Calculated properties

C14 HfAl2 by DFT-r2SCAN => theoretical Eg 0.0 eV
ZrGeO4 [P2/c] by rigid-ion Morse (force field) => mean atomic volume 12 Å3/atom [expt.: ZrGeO4 (I41/a): volume = 10.41 Å³/atom (diffraction)]
AuFeO3 [Cm] by PBE+U => formation energy -0.9 eV/atom
Ta2Se5 [Cmmm] by r2SCAN+rVV10 (remark: doubtful: it includes the strain energy of another functional's geometry) => formation energy -0.4 eV/atom